Calculated properties

Formula	Symmetry	System	observed	Method	Result
PtAl	R-3m	-	-	SevenNet-l3i5 (machine-learned potential)	shear modulus (VRH average) 23.14 GPa; Hill-averaged Young's modulus 66.37 GPa; elastic tensor component C11 170.3 GPa; elastic tensor component C12 152.5 GPa; elastic tensor component C13 141.4 GPa; elastic tensor component C33 362.9 GPa
LaCuGa3	I4mm	+2% uniaxial strain along [110], other dimensions held	-	r2SCAN meta-GGA	mean NN distance 2.594 Å; shortest center-to-vertex distance in the Ga coordination polyhedron 2.424 Å; longest Ga bond length in the first coordination shell 2.684 Å
Sb₂Se₂Te	R3̄m	0.5 GPa	Sb2Se2Te (R3m) at ambient pressure: volume 28.79 Å³/atom (diffraction)	PBEsol+D3(BJ)	volume per atom 27 Å³/atom
V3Cr4	R-3	+0.5% uniaxial strain along [0001]	-	r2SCAN meta-GGA	length of lattice vector a 10.76 Å; cell length c 5.020 Å; density 7.138 g/cm³; mean NN distance 2.477 Å; shortest center-to-vertex distance in the Cr coordination polyhedron 2.471 Å; longest Cr bond length in the first coordination shell 2.519 Å